Simulation summary

Q: What does M05-2X give for Al4NAs2Sb (I-4) (on the lattice of Ga4NAs2Sb)?
A: The calculated minimum direct energy gap is 2.976 eV.

Q: What does PBEsol give for Pb$_{7}$S$_{5}$Se$_{2}$ (R$\bar{3}$m, no. 166)?
A: The single-crystal elastic constant C33 is 83.28 GPa, the single-crystal elastic constant C44 is 49.93 GPa, the VRH Poisson's ratio is 0.267, the polycrystalline longitudinal sound velocity is 3.565 km/s, the isotropic aggregate V$_{S}$ is 2.011 km/s and the Debye temperature from elastic constants is 223.6 K.

Task: estimate the r2SCAN result for CaZn$_{3}$SeTe$_{3}$ (R3m, no. 160) (+1.6% (0001) biaxial strain).
Answer: cell volume per atom 30.9 Å^3/atom

Task: estimate the SevenNet-l3i5 (machine-learned potential) result for CoAl (P2$_{1}$3, no. 198).
Answer: cell volume per atom 12.3 Å^3/atom

Task: estimate the r²SCAN+rVV10 result for SnSi5P6 (Cm).
Answer: theoretical density 2.865 g/cm3, mean distance to the closest neighbouring atom 2.285 angstrom, a-axis length 6.202 angstrom, b-axis lattice constant 10.74 angstrom, length of lattice vector c 8.016 angstrom and conventional unit cell angle β 104.9 deg

Q: What does TPSS give for Mo5Si (Cmmm)?
A: The calculated E$_{gap}$ is 0.00 eV.

Q: What does PBEsol give for Cs$_{3}$Br$_{2}$Cl (Cmcm, no. 63)?
A: The static dielectric constant is 6.1.

Task: estimate the PBEsol result for RuB2-type OsB$_{2}$ (+1% (001) biaxial strain).
Answer: e-ph coupling constant 0.507 and electronic MFP λ$_{e}$ (T = 300 K) 5.939 nm
In the lab, unstrained OsB2 (Pmmn) shows an electron–phonon coupling constant of 0.5 (by McMillan's formula, inverted McMillan formula).

Task: estimate the r2SCAN result for MgSn$_{3}$O$_{4}$ (Pmm2, no. 25).
Answer: conduction-band effective mass 0.41 m₀

Q: What does OFR2 give for Y$_{2}$PdAuAl$_{4}$ (Amm2, no. 38)?
A: The density of states within about 0.2 eV of the Fermi energy is 0.256 states/eV per atom.

Q: What does r2SCAN give for BaY$_{2}$O$_{4}$ (Fd$\bar{3}$m, no. 227)?
A: The hole eff. mass (directional harmonic avg.) is 1.434 m₀.

Task: estimate the r2SCAN result for GaAl3Sb4 (P-43m).
Answer: cell volume per atom 29.4 Å^3/atom

Task: estimate the r2SCAN result for RuPtO4 (Cmmm) (+1.2% biaxial strain in the (001) plane).
Answer: lowest optical phonon frequency at Γ (imaginary shown as negative) 128.0 cm^-1

Q: What does r²SCAN+D3(BJ)-ATM give for Sr3Ca3GeO8 (C2/m) (remark: doubtful: it includes the strain energy of another functional's geometry)?
A: The enthalpy of formation is -2.86 eV atom⁻¹.

Q: What does HSE06 give for MgZn$_{5}$S$_{4}$Te$_{2}$ (Cm, no. 8)?
A: The calculated minimum direct energy gap is 1.984 eV.

Q: What does MACE-MPA-0 (machine-learned potential) give for KRb3Pd2H4 (#38) (-2.4% uniaxial deformation along [010], cell otherwise fixed) (remark: without LO-TO splitting)?
A: The highest Γ-point phonon frequency is 1694 cm^-1.

Task: estimate the r2SCAN result for rhombohedral KNbO$_{3}$ (remark: without LO-TO splitting).
Answer: highest Γ-point phonon frequency 591 cm^-1
In experiments on it, the highest zone-centre phonon is 600 cm⁻¹ (A1(TO) frequency).

Q: What does rMS-RPBEl give for HfSb2 (P4/nmm)?
A: The cell volume per atom is 23.9 Å^3/atom.
As measured, HfSb2 (Pnnm) has a volume of 24.00 Å³/atom (diffraction).

Task: estimate the r2SCAN result for In$_{4}$NAs$_{2}$Bi (P3m1, no. 156).
Answer: lowest optical phonon frequency at Γ (imaginary shown as negative) 20.18 cm^-1

Task: estimate the r2SCAN result for Ta4C2SiGe (P-6m2).
Answer: a-axis length 3.241 angstrom, length of lattice vector c 12.25 angstrom, theoretical density 12.64 g/cm3 and mean distance to the closest neighbouring atom 2.319 angstrom

Q: What does AM05 give for Rb$_{2}$Na$_{2}$HfS$_{4}$ (C222, no. 21)?
A: The calculated E$_{gap}$ is 2.81 eV.

Task: estimate the PBEsol result for Mg$_{3}$Y (I4/mmm, no. 139).
Answer: calculated E$_{gap}$ 0.00 eV

Q: What does r²SCAN+D3(BJ) give for ScZnInO$_{4}$ (Imma, no. 74)?
A: The calculated E$_{gap}$ is 3.06 eV.

Task: estimate the TASK result for LiIrTe2 (P-3m1).
Answer: hole eff. mass (directional harmonic avg.) 0.384 m₀

Task: estimate the GW (G0W0 from PBEsol) result for ZrRhBi (F-43m).
Answer: calculated minimum direct energy gap 1.349 eV

Q: What does WC give for MgIr$_{3}$ (Imm2, no. 44) (-1.5% (001) biaxial strain)?
A: The calculated E$_{gap}$ is 0.00 eV.

Task: estimate the PBEsol result for YCuMnGe$_{2}$ (I$\bar{4}$m2, no. 119) (-0.75% [110] uniaxial strain).
Answer: calculated E$_{gap}$ 0.00 eV

Task: estimate the r2SCAN result for BaRhAl$_{6}$ (P4/mmm, no. 123).
Answer: intrinsic resistivity at 300 K 17.1 uOhm cm

Task: estimate the HSE06 result for MgIn2Te4 (P-42m).
Answer: theoretical density 5.041 g/cm3, mean distance to the closest neighbouring atom 2.808 angstrom, a-axis length 6.276 angstrom, length of lattice vector c 6.392 angstrom and average of the 3 shortest interatomic distances from the Te site 2.811 angstrom
In the lab, MgIn2Te4 (β-Cu2HgI4 type, I-42m) shows a density of 5.39 g/cm³.

Q: What does r2SCAN give for In$_{2}$Ga$_{3}$AsSb$_{4}$ (R3m, no. 160)?
A: The a-axis length is 4.395 angstrom, the length of lattice vector c is 53.86 angstrom, the theoretical density is 5.533 g/cm3 and the mean distance to the closest neighbouring atom is 2.633 angstrom.

Task: estimate the RPA@r²SCAN result for ZrNb$_{2}$C (Cmmm, no. 65).
Answer: enthalpy of formation -0.43 eV atom⁻¹

Q: What does PBEsol give for TaNbAsP (Cm)?
A: The enthalpy of formation is -0.87 eV atom⁻¹.